Crystal & Space group & System & Theory & Result & experiment \\
\hline
tetragonal ordered Zr$_{0.5}$Ti$_{0.5}$O$_{2}$ & P-4m2, tetragonal & - & GW (G0W0 from PBEsol) & computed smallest direct gap 4.093 eV & Zr0.5Ti0.5O2 (alloy, Pbcn): band gap 3.65 eV (diffuse reflectance at room temperature) \\
trigonal Cd$_{3}$Hg$_{3}$Be$_{5}$ZnS$_{12}$ & P31m, trigonal & -4.5% (0001) biaxial strain & r2SCAN & lattice constant a 6.261 Å; lattice constant c 13.31 Å; density 5.272 g/cm³; mean distance to the nearest neighbour 2.249 Å; shortest distance from Hg to its first shell of neighbours 2.456 Å; longest distance from Hg to its first shell of neighbours 2.539 Å & - \\